First-principles data

| crystal | space group | system | method | remark | result | lab value |
|---|---|---|---|---|---|---|
| Mo1 N2 Zr1 | R-3m, No. 166 | - | PET-OMat-S (machine-learned potential) | without LO-TO splitting | highest zone-center phonon frequency 551 cm-1 | - |
| cubic BaZrO3 | - | - | LDA | - | volume 14.3 Å³/atom | volume 14.73 Å³/atom (diffraction) |
| InLiO | P4/mmm | - | RPBE | - | formation energy -1.06 eV/atom | - |
| Bi1 P1 Zn3 | Pmm2, No. 25 | - | PBEsol | - | density 6.718 g/cm³; mean distance to the nearest neighbour 2.508 Å; lattice constant a 3.896 Å; lattice constant b 4.198 Å; lattice constant c 6.591 Å; mean distance from the Bi site to its 6 nearest neighbours 2.796 Å | - |
| As3 Bi1 Fe4 Li4 | P4mm, No. 99 | ISPIN = 1 | PBEsol | - | volume 15.1 Å³/atom | - |
| ordered WS1.5Se0.5 | - | 2D sheet | PBEsol | - | lattice constant a 3.177 Å; lattice constant b 5.497 Å; mean distance to the nearest neighbour 2.418 Å; height between the outermost atoms 3.291 Å; shortest distance from W to its first shell of neighbours 2.392 Å; longest distance from W to its first shell of neighbours 2.525 Å | - |
| Ga1 In2 P3 | Imm2, No. 44 | uniaxially strained by -2.4% along [001] | rSCAN | - | calculated band gap 1.30 eV | - |
| CoNiAl5 | Cm | - | r2SCAN | - | density of states within about 0.2 eV of the Fermi level 0.467 states/eV per atom | - |
| InGaAlAs3 | P3m1 | on the lattice of InGaAlSb3 | PBEsol | doubtful | elastic constant C44 23.42 GPa; Poisson's ratio (Hill average) 0.031; longitudinal speed of sound in a polycrystal 3.563 km/s; transverse speed of sound in a polycrystal 2.478 km/s; elastic Debye temperature 255.8 K | - |
| Cd1 Cu1 | Fd-3m, No. 227 | - | PBE | - | lowest optical phonon at the zone centre (negative if imaginary) 131.2 cm⁻¹ | - |
| 14H-SiC | P3m1 | +1.5% biaxial strain in the (10-10) plane | r2SCAN | - | lattice constant c 35.76 Å; density 3.143 g/cm³; mean distance to the nearest neighbour 1.890 Å; shortest distance from C to its first shell of neighbours 1.889 Å; longest distance from C to its first shell of neighbours 1.918 Å; strain normal to the (10-10) plane -0.435 % | unstrained SiC (P3m1): a = 3.08, c = 35.277 Å (diffraction); unstrained SiC (phase not stated): density 3.17 g/cm³ (293 K) |
| Sn2GeS3 | P-3m1 | - | MACE-MPA-0 (machine-learned potential) | - | formation energy -0.32 eV/atom | - |